Compound	Space group	System	Functional	Remark	Result	measured
Nb6MoPt	Pm-3, No. 200	-	LAK	-	volume 18.2 Å³ per atom	-
YZnSbO	R-3m	-	HSE06	-	theoretical band gap 0.00 eV	-
BiGaO3	Cm	at 12 GPa	LDA	-	volume 11.3 Å³ per atom	-
argyrodite Li6PO5Cl	-	-	PBEsol	-	lowest optical phonon at the zone centre (negative if imaginary) -101.3 cm⁻¹	-
Mg2GeO4	Fd-3m	-	BLYP	without LO-TO splitting	highest zone-center phonon 700 cm⁻¹	highest zone-centre phonon = 777 cm⁻¹ (powder, Raman)
LaPtAu2	I4/mmm, No. 139	-	mBEEF	-	formation energy -0.71 eV per atom	-
BaIrF6	R-3m	+1.5% biaxial strain in the (11-20) plane, other dimensions held	r2SCAN	doubtful: the cells may be in different spin or electronic states, so their differences needn't come from the stated change	largest spin moment on one atom 0.597 μB; energy relative to the unstrained cell -12.84 meV/atom; mean in-plane stress, positive in tension 1.530 GPa	-
ordered Mg0.75Zn0.25Se	R-3m, No. 166	at 2.5 gigapascals	r2SCAN	-	theoretical band gap 1.43 eV	-
Ag8In	I4/mmm	-	PET-OMat-S (machine-learned potential)	-	elastic constant C44 31.76 GPa; Poisson's ratio (Hill average) 0.385; longitudinal speed of sound in a polycrystal 3.405 km/s; transverse speed of sound in a polycrystal 1.471 km/s; elastic Debye temperature 187.7 K	-
Zr2Mo	P-3m1	-	BEEF-vdW	-	formation energy 0.06 eV per atom	-
BaInGa3	I-4m2	+2% biaxial strain in the (001) plane	HSE06	-	density of states within about 0.2 eV of the Fermi level 0.251 states/eV per atom; energy relative to the unstrained cell 4.683 meV/atom; mean in-plane stress, positive in tension 1.566 GPa	-
Ga6PAs2Sb3	P3m1, No. 156	-	r2SCAN+D4	-	formation energy -0.29 eV per atom	-
ordered Ga0.75Al0.25P0.25Sb0.75	Cm, No. 8	-	r2SCAN	-	shortest distance from Ga to its first shell of neighbours 2.376 Å; longest distance from Ga to its first shell of neighbours 2.694 Å	-
WC-type MoN	P-6m2	-	r2SCAN	-	bulk modulus 370 GPa	MoN (δ, hexagonal): bulk modulus = 345 GPa
BiTaO4	I41/a	-	r2SCAN+D3(BJ)-ATM	-	volume 13.3 Å³ per atom	BiTaO4 (Pnna): volume = 13.72 Å³/atom (diffraction)
Pb4Hg3S6Se	R3m, No. 160	at 1 gigapascals	r2SCAN	-	volume 30.8 Å³ per atom	-
SrPdSb	Cmcm, No. 63	-	optB88-vdW	doubtful	density of states within about 0.4 eV of the Fermi level 0.735 states/eV per atom	-
BaSnN2	I-42d, No. 122	-	SOGGA	-	elastic Debye temperature 286.2 K	-
SrHfIr2Al	I-4m2	-	v2-sregTM	-	density of states within about 0.2 eV of the Fermi level 0.530 states/eV per atom	-
HgBr3	C2, No. 5	-	HSE12	doubtful: it relaxed to a cell whose proportions differ from the given one's by over 8%	volume 42.2 Å³ per atom	-
ordered Cs0.5Rb0.5K0.25Na0.75S	Fmm2, No. 42	-	LDA	-	formation energy -1.31 eV per atom	-
Mg3IrAu2	P4/mmm, No. 123	-	HSE06	-	volume 16.6 Å³ per atom	-
TiFe2Cr	P4/mmm, No. 123	-	PBEsol	-	elastic constant C12 157.9 GPa; elastic constant C13 194.5 GPa; elastic constant C33 269.9 GPa; elastic constant C44 83.73 GPa; largest spin moment on one atom 0.833 μB; Poisson's ratio (Hill average) 0.356	-
Pt2Au	I4/mmm, No. 139	constrained to the Pt2Pd lattice	PBEsol	-	resistivity from phonons at 300 K (in the basal plane) 7.167 μΩ cm; resistivity from phonons at 300 K (along c) 7.801 μΩ cm; electron-phonon coupling constant λ 0.290; electrons' mean free path at 300 K 10.37 nm	-
AlLa	Pm-3m, No. 221	-	PET-OMAD-S (machine-learned potential)	-	elastic constant C11 42.32 GPa; elastic constant C12 55.81 GPa; elastic constant C44 34.27 GPa	-
ordered Ag2ZnSiSe1.5S2.5	P1, No. 1	uniaxial strain ∥ [100]: +4.5%	r2SCAN	-	longest distance from Ag to its first shell of neighbours 2.762 Å; mean transverse strain -1.478 %	-
CaYIr4	F-43m, No. 216	-	r2SCAN	-	bulk modulus 198 GPa	-
Pt2Si3	P63/mmc	-	r2SCAN	-	volume 15.9 Å³ per atom	-
TiCu4Al3	P4/mmm, No. 123	-	PET-OMat-S (machine-learned potential)	without LO-TO splitting	highest zone-center phonon 324 cm⁻¹	-
Hf2SnBiSb2	Cm	-	BEEF-vdW	-	volume 25.1 Å³ per atom	-
Y4Te3S4	C2/m, No. 12	-	LDA	-	volume 25.8 Å³ per atom	-
BaSiP2O8	C2/m	at 1.5 GPa	DD-r2SCANH	-	theoretical band gap 9.64 eV	-